Relaxed structures from a DFT study of Y on Zn's site in ZnTe (F-43m)

They can include metastable forms and reference structures, such as a clean host or a free molecule. Learned potentials proposed many of the starting structures, and made any amorphous part.

A periodic cell (Te27YZn26, charge -1), relaxed in r2SCAN+rVV10 with forces of up to 0.12 eV/Å left:
54
Lattice="9.1221 0 -9.1221 0 9.1221 -9.1221 9.1221 9.1221 0" pbc="T T T"
Te 10.719 10.677 -16.651
Te 13.646 13.614 -16.685
Te 16.497 16.606 -16.584
Zn 9.1 6.102 -15.191
Zn 12.242 9.194 -15.122
Zn 15.096 12.07 -15.118
Te 10.616 7.623 -13.711
Te 7.584 10.665 -13.688
Te 10.686 13.612 -13.715
Te 16.687 13.702 -13.743
Te 13.652 16.727 -13.703
Te 13.803 10.463 -13.561
Zn 12.251 12.069 -12.264
Zn 9.101 3.13 -12.197
Zn 12.115 6.099 -12.178
Zn 9.116 9.141 -12.167
Zn 15.187 15.205 -12.182
Te 16.363 10.912 -11.003
Te 10.77 16.626 -10.837
Te 10.62 4.565 -10.651
Te 7.578 7.608 -10.662
Te 13.575 7.601 -10.663
Te 4.553 10.666 -10.658
Te 10.625 10.674 -10.667
Te 7.575 13.729 -10.671
Te 13.624 13.707 -10.68
Y 17.996 9.197 -9.339
Zn 9.084 12.193 -9.161
Zn 6.051 3.137 -9.145
Zn 12.147 3.069 -9.131
Zn 3.058 6.105 -9.143
Zn 9.11 6.107 -9.133
Zn 15.039 6.056 -9.145
Zn 6.073 9.143 -9.123
Zn 12.128 9.142 -9.139
Te 7.6 4.562 -7.617
Te 4.536 7.621 -7.622
Te 10.633 7.613 -7.616
Te 7.579 10.675 -7.619
Te 13.653 10.681 -7.63
Te 10.603 13.729 -7.643
Zn 9.119 3.063 -6.091
Zn 6.071 6.096 -6.121
Zn 12.137 6.066 -6.106
Zn 9.112 9.145 -6.12
Zn 12.133 12.219 -6.115
Zn 5.996 0.07 -6.037
Te 7.602 7.593 -4.669
Te 4.537 4.585 -4.583
Te 10.62 10.683 -4.593
Zn 9.122 6.057 -3.193
Zn 3.074 0.069 -3.114
Zn 6.068 3.087 -3.052
Zn 7.134 7.945 -1.999

A periodic cell (Te64YZn63, charge -1), relaxed in r2SCAN+rVV10:
128
Lattice="-12.1628 0 12.1628 0 12.1628 12.1628 -12.1628 12.1628 0" pbc="T T T"
Zn -9.065 9.069 0.009
Zn -3.039 6.071 3.042
Zn -6.069 9.111 3.045
Zn -3.112 0.017 3.107
Zn -12.153 9.067 3.097
Zn -9.055 12.134 3.105
Zn -12.164 15.209 3.065
Te -4.565 4.549 4.558
Te -7.602 7.588 4.559
Te -10.643 10.629 4.567
Te -13.685 13.674 4.572
Zn -3.043 3.043 6.082
Zn -6.077 6.076 6.084
Zn -9.118 9.111 6.088
Zn -12.158 12.158 6.094
Zn -9.096 15.173 6.088
Zn -12.156 18.207 6.063
Te -7.603 4.55 7.596
Te -10.645 7.585 7.597
Te -4.561 7.585 7.599
Te -13.684 10.63 7.604
Te -7.6 10.626 7.585
Te -16.725 13.675 7.6
Te -10.63 13.662 7.614
Te -13.682 16.71 7.604
Zn -9.057 0.016 9.053
Zn -6.08 3.043 9.119
Zn -12.16 3.136 9.086
Zn -9.12 6.072 9.121
Zn -12.161 9.106 9.124
Zn -6.115 9.09 9.12
Zn -9.092 12.137 9.132
Zn -15.203 12.16 9.122
Zn -12.154 15.195 9.122
Zn -15.198 18.242 9.126
Zn -9.089 18.192 9.105
Zn -1.993 11.014 10.164
Te -10.625 4.564 10.648
Te -13.686 7.581 10.639
Te -7.614 7.568 10.649
Te -16.721 10.629 10.641
Te -10.64 10.624 10.644
Te -4.644 10.607 10.626
Te -19.752 13.673 10.64
Te -13.679 13.672 10.646
Te -7.59 13.682 10.637
Te -16.721 16.711 10.642
Te -10.638 16.717 10.645
Te -13.685 19.76 10.638
Y -0.197 12.155 11.972
Zn -3.161 9.077 12.142
Zn -12.176 18.239 12.148
Zn -15.235 3.138 12.164
Zn -12.155 6.08 12.167
Zn -15.201 9.106 12.164
Zn -9.115 9.111 12.168
Zn -12.155 12.148 12.169
Zn -6.086 12.145 12.155
Zn -18.231 12.158 12.168
Zn -21.26 15.211 12.157
Zn -15.203 15.195 12.17
Zn -9.116 15.189 12.151
Zn -18.263 18.209 12.167
Zn -6.09 18.234 12.158
Te -13.672 4.565 13.701
Te -16.726 7.583 13.68
Te -10.631 7.586 13.693
Te -19.755 10.626 13.683
Te -13.68 10.624 13.684
Te -7.602 10.632 13.692
Te -16.71 13.662 13.695
Te -10.639 13.676 13.685
Te -4.557 13.685 13.67
Te -19.753 16.693 13.699
Te -13.679 16.717 13.686
Te -7.607 16.715 13.682
Te -16.76 19.682 13.716
Te -10.645 19.754 13.679
Te -22.699 13.723 13.785
Te -13.866 22.634 13.868
Zn -12.156 9.109 15.209
Zn -15.19 12.138 15.232
Zn -9.12 12.147 15.203
Zn -18.236 15.173 15.227
Zn -12.173 15.189 15.208
Zn -6.08 15.195 15.192
Zn -21.278 18.221 15.209
Zn -15.22 18.194 15.231
Zn -9.122 18.237 15.202
Zn -18.256 21.255 15.197
Te -13.674 7.566 16.711
Te -16.736 10.626 16.725
Te -10.63 10.63 16.721
Te -13.686 13.682 16.734
Te -7.606 13.681 16.719
Te -22.786 16.693 16.734
Te -10.642 16.715 16.718
Te -19.758 19.734 16.729
Te -13.698 19.727 16.742
Te -16.763 22.782 16.749
Te -19.719 13.649 16.768
Te -16.716 16.67 16.757
Zn -15.201 9.089 18.21
Zn -12.164 12.145 18.234
Zn -6.091 12.169 18.238
Zn -9.131 15.195 18.244
Zn -18.24 18.211 18.245
Zn -12.167 18.234 18.234
Zn -21.29 21.254 18.232
Zn -15.209 21.275 18.247
Zn -18.169 12.211 18.317
Zn -15.297 15.087 18.332
Te -13.69 10.605 19.677
Te -13.707 16.736 19.7
Te -22.768 19.68 19.729
Te -19.741 22.781 19.727
Te -10.652 13.684 19.767
Te -19.727 16.669 19.77
Te -16.723 19.75 19.764
Te -16.59 13.486 19.897
Zn -12.179 9.075 21.164
Zn -18.154 15.086 21.19
Zn -15.206 18.21 21.281
Zn -18.24 21.275 21.279
Te -13.964 13.955 22.523
Te -22.625 22.637 22.628
Te -16.786 16.736 22.781
Te -19.746 19.727 22.79

A periodic cell (Te27YZn26, charge -3), relaxed in r2SCAN+rVV10 with forces of up to 0.13 eV/Å left:
54
Lattice="9.1221 0 -9.1221 0 9.1221 -9.1221 9.1221 9.1221 0" pbc="T T T"
Zn 15.146 15.168 -18.135
Y 9.331 9.473 -17.994
Te 13.623 13.558 -16.861
Te 16.68 16.585 -16.592
Te 11.024 11.098 -16.354
Zn 12.27 15.1 -15.284
Zn 6.112 9.113 -15.18
Zn 15.096 12.24 -15.13
Zn 9.094 6.033 -14.985
Te 13.559 10.532 -13.85
Te 7.632 10.673 -13.671
Te 13.78 16.621 -13.734
Te 10.655 7.643 -13.626
Te 10.666 13.764 -13.624
Te 16.807 13.505 -13.549
Zn 3.223 9.09 -12.252
Zn 15.087 9.26 -12.272
Zn 12.273 12.125 -12.272
Zn 6.199 6.025 -12.161
Zn 12.182 6.207 -12.114
Zn 9.172 9.162 -12.126
Zn 9.188 15.294 -12.132
Te 4.671 10.662 -10.713
Te 16.479 10.757 -10.687
Te 13.664 13.716 -10.678
Te 10.8 16.741 -10.732
Te 7.644 7.627 -10.633
Te 13.765 7.666 -10.605
Te 10.69 10.709 -10.623
Te 7.652 13.759 -10.62
Te 10.787 4.723 -10.526
Zn 6.016 3.17 -9.086
Zn 3.125 6.18 -9.113
Zn 9.174 6.161 -9.089
Zn 6.15 9.186 -9.13
Zn 12.199 9.163 -9.111
Zn 9.174 12.24 -9.08
Te 7.616 4.622 -7.582
Te 4.661 7.679 -7.604
Te 7.631 10.724 -7.573
Te 13.708 10.685 -7.553
Te 10.686 13.776 -7.562
Te 10.7 7.647 -7.54
Zn 1.973 8.18 -7.145
Zn 3.072 3.122 -6.056
Zn 6.131 6.188 -6.077
Zn 9.162 9.214 -6.062
Zn 9.131 3.139 -6.023
Te 4.599 4.655 -4.542
Te 7.642 7.692 -4.52
Te 10.742 10.667 -4.546
Zn 6.146 3.12 -3.047
Zn 0.225 2.941 -2.717
Zn 2.084 2.035 -0.979

A periodic cell (Te27YZn26, atomic moments summing to 0.5 μB), relaxed in r2SCAN+rVV10 with forces of up to 0.18 eV/Å left:
54
Lattice="9.1221 0 -9.1221 0 9.1221 -9.1221 9.1221 9.1221 0" pbc="T T T"
Te 10.622 10.604 -16.748
Te 13.626 13.56 -16.676
Te 16.479 16.542 -16.522
Zn 9.144 6.071 -15.149
Zn 12.215 9.229 -15.146
Zn 15.128 12.057 -15.113
Te 10.637 7.633 -13.698
Te 7.584 10.657 -13.687
Te 10.687 13.563 -13.746
Te 16.685 13.692 -13.727
Te 13.655 16.715 -13.713
Te 13.818 10.46 -13.543
Zn 12.151 6.119 -12.188
Zn 9.11 9.133 -12.167
Zn 12.244 12.061 -12.243
Zn 15.189 15.211 -12.177
Te 10.841 16.55 -10.89
Te 16.542 11.048 -10.806
Te 7.579 7.604 -10.667
Te 4.563 10.658 -10.66
Te 10.623 10.662 -10.665
Te 7.593 13.718 -10.655
Te 13.628 13.699 -10.685
Te 10.656 4.598 -10.642
Te 13.622 7.56 -10.58
Zn 12.124 3.023 -9.14
Zn 15.067 5.968 -9.099
Zn 3.086 6.078 -9.102
Zn 9.103 6.114 -9.139
Zn 6.081 9.134 -9.132
Zn 12.114 9.154 -9.129
Zn 9.099 12.179 -9.146
Zn 5.967 3.206 -9.05
Te 7.596 4.601 -7.587
Te 4.54 7.638 -7.608
Te 10.634 7.601 -7.609
Te 7.583 10.663 -7.617
Te 13.642 10.673 -7.615
Te 10.613 13.714 -7.629
Zn 9.103 3.024 -6.128
Zn 3.018 3.098 -6.1
Zn 6.048 6.122 -6.095
Zn 12.14 6.056 -6.106
Zn 9.12 9.154 -6.127
Zn 5.991 0.079 -6.028
Te 4.548 4.583 -4.572
Te 7.662 7.56 -4.627
Te 10.628 10.673 -4.595
Zn 9.146 5.973 -3.183
Zn 3.102 0.081 -3.134
Zn 0.066 3.191 -3.134
Zn 6.079 3.082 -3.048
Zn 6.673 8.611 -2.45
Y 8.83 8.936 -0.285

A periodic cell (Te27YZn26, charge -2, atomic moments summing to 0.5 μB), relaxed in r2SCAN+rVV10 with forces of up to 0.16 eV/Å left:
54
Lattice="9.1221 0 -9.1221 0 9.1221 -9.1221 9.1221 9.1221 0" pbc="T T T"
Te 10.709 10.721 -16.657
Te 13.683 13.652 -16.679
Te 16.669 16.699 -16.708
Zn 12.172 9.158 -15.19
Zn 18.19 15.21 -15.243
Zn 15.213 18.212 -15.183
Zn 15.106 12.086 -15.106
Te 10.597 7.598 -13.727
Te 13.71 10.461 -13.652
Te 7.589 10.667 -13.687
Te 10.689 13.649 -13.681
Te 16.726 13.691 -13.735
Te 13.685 16.71 -13.679
Zn 12.258 12.085 -12.252
Zn 12.113 6.094 -12.183
Zn 9.127 9.144 -12.175
Zn 15.196 15.152 -12.164
Zn 3.06 9.089 -12.148
Te 16.153 10.991 -11.23
Te 10.618 4.551 -10.651
Te 7.579 7.606 -10.662
Te 13.571 7.581 -10.653
Te 4.558 10.667 -10.652
Te 10.633 10.668 -10.654
Te 7.581 13.744 -10.661
Te 10.658 16.697 -10.689
Te 13.636 13.683 -10.629
Y 17.874 9.566 -9.492
Zn 12.123 15.204 -9.171
Zn 12.174 3.09 -9.109
Zn 9.107 6.098 -9.134
Zn 15.105 6.117 -9.101
Zn 6.067 9.142 -9.112
Zn 12.142 9.133 -9.126
Zn 15.207 12.139 -9.116
Zn 9.09 12.203 -9.149
Te 7.593 4.548 -7.627
Te 4.516 7.596 -7.642
Te 10.635 7.598 -7.609
Te 13.682 10.624 -7.588
Te 7.586 10.669 -7.607
Te 10.63 13.684 -7.61
Zn 9.134 3.09 -6.07
Zn 6.061 6.089 -6.131
Zn 12.155 6.074 -6.088
Zn 9.119 9.134 -6.101
Zn 12.142 12.134 -6.098
Te 7.598 7.575 -4.676
Te 4.531 4.571 -4.591
Te 10.653 10.624 -4.556
Zn 9.146 6.114 -3.137
Zn 6.074 3.094 -3.047
Zn 9.13 12.159 -3.05
Zn 7.125 8.013 -2.006

A periodic cell (Te27YZn26, atomic moments summing to 0.5 μB), relaxed in r2SCAN+rVV10:
54
Lattice="9.1221 0 -9.1221 0 9.1221 -9.1221 9.1221 9.1221 0" pbc="T T T"
Zn 15.076 15.101 -18.215
Te 10.577 10.568 -16.79
Te 13.625 13.562 -16.677
Te 16.498 16.564 -16.537
Zn 9.149 6.078 -15.161
Zn 12.202 9.239 -15.161
Zn 15.133 12.056 -15.118
Te 10.639 7.64 -13.702
Te 7.591 10.663 -13.677
Te 10.689 13.561 -13.739
Te 16.691 13.697 -13.738
Te 13.659 16.713 -13.71
Te 13.828 10.455 -13.535
Zn 9.151 15.1 -12.287
Zn 12.15 6.124 -12.188
Zn 9.109 9.128 -12.164
Zn 12.246 12.055 -12.229
Zn 15.193 15.205 -12.172
Te 10.842 16.558 -10.871
Te 16.555 11.071 -10.81
Te 7.579 7.601 -10.661
Te 4.566 10.665 -10.651
Te 10.627 10.654 -10.66
Te 13.629 13.695 -10.672
Te 10.661 4.604 -10.64
Te 13.624 7.565 -10.579
Te 7.598 13.727 -10.644
Zn 12.107 3.011 -9.13
Zn 3.085 6.073 -9.088
Zn 9.103 6.108 -9.138
Zn 6.077 9.128 -9.131
Zn 12.117 9.145 -9.124
Zn 9.098 12.173 -9.141
Zn 5.973 3.2 -9.034
Te 7.603 4.601 -7.581
Te 4.543 7.639 -7.599
Te 10.632 7.6 -7.611
Te 7.58 10.654 -7.614
Te 13.649 10.662 -7.611
Te 10.617 13.704 -7.623
Zn 9.114 3.01 -6.134
Zn 3.026 3.082 -6.094
Zn 6.055 6.12 -6.09
Zn 12.138 6.053 -6.105
Zn 9.119 9.144 -6.127
Zn 6.005 0.076 -6.02
Te 4.548 4.586 -4.57
Te 7.667 7.563 -4.618
Te 10.63 10.663 -4.593
Zn 3.108 0.079 -3.123
Zn 0.086 3.205 -3.148
Zn 6.081 3.089 -3.04
Zn 6.596 8.697 -2.525
Y 8.782 8.903 -0.347

A periodic cell (Te27YZn26, charge -1), relaxed in r2SCAN+rVV10 with forces of up to 0.16 eV/Å left:
54
Lattice="9.1221 0 -9.1221 0 9.1221 -9.1221 9.1221 9.1221 0" pbc="T T T"
Te 10.692 10.766 -16.783
Te 13.645 13.701 -16.746
Te 16.54 16.632 -16.609
Zn 12.138 9.186 -15.277
Zn 9.12 6.11 -15.227
Zn 15.187 12.203 -15.215
Te 13.587 10.707 -13.752
Te 10.621 7.663 -13.732
Te 7.569 10.658 -13.744
Te 10.623 13.655 -13.702
Te 16.696 13.769 -13.747
Te 13.631 16.638 -13.612
Zn 12.159 6.168 -12.201
Zn 9.097 9.185 -12.187
Zn 12.22 12.309 -12.088
Zn 15.112 15.112 -12.055
Te 16.407 11.069 -11.022
Te 10.639 4.607 -10.717
Te 7.587 7.614 -10.691
Te 13.693 7.668 -10.676
Te 4.581 10.659 -10.677
Te 10.642 10.67 -10.667
Te 7.596 13.694 -10.657
Te 10.783 16.579 -10.683
Te 13.802 13.55 -10.46
Y 17.926 9.256 -9.398
Zn 15.145 6.066 -9.158
Zn 3.159 5.979 -9.122
Zn 9.085 6.084 -9.15
Zn 6.092 9.131 -9.142
Zn 12.149 9.159 -9.114
Zn 9.133 12.18 -9.132
Zn 7.115 1.903 -8.04
Te 7.502 4.616 -7.678
Te 4.554 7.632 -7.611
Te 10.618 7.589 -7.64
Te 7.589 10.665 -7.616
Te 10.627 13.7 -7.6
Te 13.59 10.648 -7.544
Zn 9.066 3.137 -6.182
Zn 3.01 3.067 -6.059
Zn 6.091 6.117 -6.099
Zn 12.107 6.095 -6.082
Zn 9.114 9.128 -6.12
Zn 15.033 9.104 -6.001
Te 4.548 4.601 -4.572
Te 7.612 7.607 -4.569
Te 10.643 10.616 -4.583
Zn 6.042 9.187 -3.181
Zn 9.164 12.246 -3.212
Zn 6.09 3.069 -3.086
Zn 9.142 6.071 -3.076
Zn 3.053 0.003 -3.049
Zn 3.075 3.113 -0.083

A periodic cell (Te27YZn26, charge -1), relaxed in HSE06:
54
Lattice="9.1221 0 -9.1221 0 9.1221 -9.1221 9.1221 9.1221 0" pbc="T T T"
Te 10.709 10.669 -16.657
Te 13.647 13.616 -16.686
Te 16.506 16.615 -16.595
Zn 9.097 6.099 -15.192
Zn 12.252 9.21 -15.111
Zn 15.09 12.063 -15.113
Te 10.62 7.627 -13.719
Te 7.585 10.665 -13.689
Te 10.687 13.613 -13.717
Te 16.683 13.693 -13.74
Te 13.653 16.725 -13.704
Te 13.84 10.447 -13.526
Zn 12.257 12.06 -12.271
Zn 9.096 3.129 -12.189
Zn 12.118 6.1 -12.182
Zn 9.117 9.14 -12.168
Zn 15.188 15.202 -12.18
Te 16.368 10.896 -10.998
Te 10.76 16.625 -10.839
Te 10.622 4.57 -10.652
Te 7.579 7.61 -10.663
Te 13.574 7.606 -10.662
Te 4.555 10.667 -10.656
Te 10.627 10.677 -10.668
Te 7.579 13.733 -10.667
Te 13.627 13.697 -10.68
Y 18 9.188 -9.346
Zn 9.084 12.19 -9.159
Zn 6.058 3.132 -9.148
Zn 12.143 3.065 -9.132
Zn 3.055 6.104 -9.143
Zn 9.108 6.107 -9.134
Zn 15.044 6.061 -9.144
Zn 6.074 9.141 -9.123
Zn 12.13 9.147 -9.14
Te 7.595 4.569 -7.618
Te 4.53 7.626 -7.615
Te 10.629 7.619 -7.619
Te 7.576 10.678 -7.615
Te 13.659 10.684 -7.634
Te 10.604 13.725 -7.641
Zn 9.115 3.063 -6.097
Zn 6.067 6.099 -6.119
Zn 12.133 6.071 -6.112
Zn 9.109 9.149 -6.118
Zn 12.13 12.208 -6.115
Zn 5.999 0.069 -6.04
Te 7.597 7.602 -4.672
Te 4.534 4.582 -4.588
Te 10.613 10.683 -4.584
Zn 9.114 6.06 -3.195
Zn 3.074 0.069 -3.111
Zn 6.071 3.088 -3.05
Zn 7.114 7.963 -2.017

A periodic cell (Te27YZn26, charge -1), relaxed in DD-RSH-CAM with forces of up to 0.18 eV/Å left:
54
Lattice="9.1221 0 -9.1221 0 9.1221 -9.1221 9.1221 9.1221 0" pbc="T T T"
Te 13.644 13.603 -16.673
Te 10.718 10.652 -16.649
Te 16.514 16.632 -16.617
Zn 18.213 15.229 -15.205
Zn 12.257 9.198 -15.106
Zn 15.087 12.048 -15.099
Te 10.61 7.625 -13.722
Te 7.587 10.67 -13.687
Te 10.699 13.6 -13.719
Te 16.684 13.699 -13.747
Te 13.654 16.726 -13.704
Te 13.842 10.417 -13.522
Zn 12.27 12.047 -12.273
Zn 9.099 3.131 -12.194
Zn 12.111 6.098 -12.188
Zn 9.117 9.139 -12.168
Zn 15.186 15.199 -12.181
Te 16.38 10.89 -10.984
Te 10.741 16.639 -10.833
Te 7.577 7.609 -10.665
Te 13.573 7.606 -10.666
Te 4.556 10.67 -10.654
Te 10.62 10.685 -10.669
Te 13.62 13.703 -10.679
Te 7.574 13.752 -10.672
Te 10.621 4.568 -10.646
Y 18.016 9.197 -9.33
Zn 9.077 12.205 -9.167
Zn 6.051 3.134 -9.143
Zn 12.14 3.06 -9.127
Zn 3.042 6.11 -9.149
Zn 9.109 6.111 -9.134
Zn 15.034 6.058 -9.135
Zn 6.075 9.14 -9.123
Zn 12.127 9.154 -9.143
Te 7.601 4.566 -7.618
Te 4.525 7.625 -7.627
Te 10.631 7.622 -7.617
Te 7.575 10.687 -7.623
Te 13.657 10.682 -7.626
Te 10.601 13.73 -7.643
Zn 9.119 3.058 -6.1
Zn 6.059 6.097 -6.127
Zn 12.133 6.072 -6.111
Zn 9.108 9.156 -6.121
Zn 12.127 12.213 -6.118
Zn 6.006 0.067 -6.038
Te 7.593 7.601 -4.673
Te 4.535 4.582 -4.585
Te 10.62 10.682 -4.585
Zn 9.123 6.055 -3.205
Zn 3.076 0.066 -3.105
Zn 6.075 3.091 -3.046
Zn 7.122 7.961 -2.008

A periodic cell (Te27YZn26, net moment 1 μB), relaxed in DD-RSH-CAM with forces of up to 0.14 eV/Å left:
54
Lattice="9.1221 0 -9.1221 0 9.1221 -9.1221 9.1221 9.1221 0" pbc="T T T"
Te 13.637 13.647 -16.732
Te 10.78 10.76 -16.589
Te 16.559 16.545 -16.619
Te 10.62 7.586 -13.692
Te 7.586 10.62 -13.708
Te 13.66 10.652 -13.701
Te 10.646 13.678 -13.695
Te 16.703 13.673 -13.695
Te 13.66 16.719 -13.692
Zn 9.104 9.12 -12.173
Zn 12.149 12.161 -12.159
Zn 15.189 15.207 -12.181
Te 16.538 10.804 -10.835
Te 10.627 4.55 -10.657
Te 7.588 7.587 -10.658
Te 13.655 7.586 -10.653
Te 4.571 10.634 -10.68
Te 10.621 10.633 -10.653
Te 7.595 13.679 -10.659
Te 13.67 13.684 -10.662
Te 10.743 16.608 -10.736
Zn 9.107 6.077 -9.137
Zn 6.075 9.122 -9.141
Zn 12.144 9.124 -9.13
Y 18.181 9.159 -9.13
Zn 9.105 12.164 -9.133
Zn 15.132 12.197 -9.109
Zn 12.18 15.169 -9.115
Te 7.595 4.541 -7.617
Te 4.575 7.578 -7.613
Te 10.623 7.589 -7.618
Te 7.588 10.633 -7.617
Te 13.657 10.632 -7.604
Te 10.622 13.678 -7.62
Zn 6.086 6.062 -6.086
Zn 12.155 6.087 -6.099
Zn 9.113 9.123 -6.098
Zn 15.156 9.106 -6.069
Zn 6.072 12.163 -6.101
Zn 12.138 12.162 -6.097
Zn 9.129 15.161 -6.065
Zn 9.095 3.064 -6.048
Zn 3.087 9.073 -6.048
Te 4.545 4.548 -4.579
Te 7.6 7.589 -4.575
Te 10.634 10.624 -4.576
Zn 6.089 3.047 -3.067
Zn 3.025 6.073 -3.057
Zn 9.111 6.053 -3.07
Zn 6.014 9.086 -3.106
Zn 12.176 9.115 -3.074
Zn 9.15 12.194 -3.106
Zn 3.066 3.046 -0.059
Zn 6.01 6.01 -0.032
